Calculations on InAl4As2Sb3 in Cm (uniaxial strain ∥ [010]: +2%) with PET-OMAD-S+D3(BJ) (machine-learned potential) yield a volume of 26.7 Å³ per atom.

With HSE06 hybrid DFT, we obtain for NiAg4Cu2 in I4/mmm a volume of 16.2 Å³ per atom.

Calculations on ordered Ge0.25Si0.75O2 in Pmmm with r2SCAN+rVV10 yield a volume of 8.1 Å³ per atom.

With SCAN+rVV10, we obtain for YSbO3 in R3m a volume of 17.4 Å³ per atom.

With HSE06 hybrid DFT, we obtain for ordered Hg0.25Cd0.75O in Pmmm a volume of 13.3 Å³ per atom.

With r2SCAN meta-GGA, we obtain for FrKI2 in R-3m a volume of 52.9 Å³ per atom.

Calculations on InScO3 in R3c with PET-MAD-S 1.6 (machine-learned potential) yield a volume of 12.2 Å³ per atom.

With mBEEF, we obtain for Co2N in Pnnm ((001)-plane biaxial strain: +2.4%) a volume of 8.9 Å³ per atom. In experiments on unstrained Co2N (Pnnm), the volume is 9.52 Å³/atom (diffraction).

Calculations on L12 TaCo3 in Pm-3m with rev-vdW-DF2 yield a volume of 11.8 Å³ per atom. In the lab, it shows a volume of 12.36 Å³/atom (diffraction).

Calculations on Mg2Zr2Zn in I4/mmm with WC yield a volume of 20.0 Å³ per atom.

With SevenNet-0 (machine-learned potential), we obtain for ScCdAg2 in P4mm (remark: doubtful: it relaxed to a cell whose proportions differ from the given one's by over 8%) a volume of 20.1 Å³ per atom.

With AM05, we obtain for rock-salt CaO a volume of 13.6 Å³ per atom. Experimentally, it has a volume of 13.92 Å³/atom (300 K, diffraction).

With r2SCAN meta-GGA, we obtain for Mg2Rh4ZnSi in P4/mmm a volume of 13.5 Å³ per atom.

With SevenNet-0+D3(BJ) (machine-learned potential), we obtain for Mg2MnHgTe4 in P3m1 (remark: not the ground state) a volume of 32.9 Å³ per atom.

With r2SCAN-L, we obtain for AlBNP in Pmm2 a volume of 11.2 Å³ per atom.

With GGA-PBEsol, we obtain for Mn3Mo in Immm ((001)-plane biaxial strain: -0.8%) a volume of 11.8 Å³ per atom.

Calculations on AlSe in R3m with rev-vdW-DF2 yield a volume of 25.2 Å³ per atom.

With r2SCAN+D3(BJ)-ATM, we obtain for In3IrAu2 in P4/mmm a volume of 18.7 Å³ per atom.

Calculations on TbTlSe2 in R-3m with HSE06 hybrid DFT yield a volume of 29.6 Å³ per atom.

Calculations on KLi2P in R-3m with GGA-PBEsol yield a volume of 21.5 Å³ per atom.

With GGA-PBEsol, we obtain for FeNi5 in P4/mmm a volume of 10.5 Å³ per atom.

With PET-OMAD-S (machine-learned potential), we obtain for LaYAl2In2 in P-3m1 a volume of 24.0 Å³ per atom.

With r2SCAN meta-GGA, we obtain for Nb4Mo3Pt in Pmmm a volume of 16.7 Å³ per atom.

Calculations on PdCo8 in I4/mmm ((001)-plane biaxial strain: +2%) with SevenNet-0 (machine-learned potential) yield a volume of 11.5 Å³ per atom.